Simulation summary

CdNi4Ga3 (R-3m) | r2SCAN | formation energy: -0.26 eV/atom
ZrW4Se10 (P-3m1) | r2SCAN-L | density of states within about 0.4 eV of the Fermi level: 0.451 states/eV per atom
PbMgSeTe (Pmn21) | LDA | theoretical band gap: 1.07 eV
MgBi2O4 (C2/m) | SevenNet-l3i5 (machine-learned potential) | volume: 14.7 Å³/atom
Fe3Co4Si (I4/mmm) | PET-OMat-S (machine-learned potential) | formation energy: -0.21 eV/atom
MnFe3B4 (Pmm2) | r2SCAN | density of states within about 0.4 eV of the Fermi level: 0.420 states/eV per atom | spin polarisation near the Fermi level: -33.05 % | largest spin moment on one atom: 2.512 μB
Y2S3 (Fddd), (001) plane strained biaxially by -1% | CHGNet 0.3.0 (machine-learned potential) | volume: 26.2 Å³/atom; vs experimental value: unstrained Y2S3 (P21/m): volume 23.57 Å³/atom (293 K, diffraction)
ZrNiGa (P6_3/mmc) | revTPSS | density of states within about 0.2 eV of the Fermi level: 0.975 states/eV per atom
CrPt9Au2 (P4/mmm) | r2SCAN (remark: doubtful) | formation energy: -0.08 eV/atom
PbSn2Se2Te (P3m1) | PET-OMAD-S (machine-learned potential) | elastic constant C44: 41.70 GPa | Poisson's ratio (Hill average): 0.287 | longitudinal speed of sound in a polycrystal: 3.303 km/s | transverse speed of sound in a polycrystal: 1.804 km/s | elastic Debye temperature: 196.0 K
RuPt2Ni2Ga5 (P4mm) | PBEsol | density of states within about 0.2 eV of the Fermi level: 0.429 states/eV per atom
CePd2Al3In5 (Cm) | HSE06 | density of states within about 0.4 eV of the Fermi level: 0.213 states/eV per atom | spin polarisation near the Fermi level: 0.02 % | largest spin moment on one atom: 1.008 μB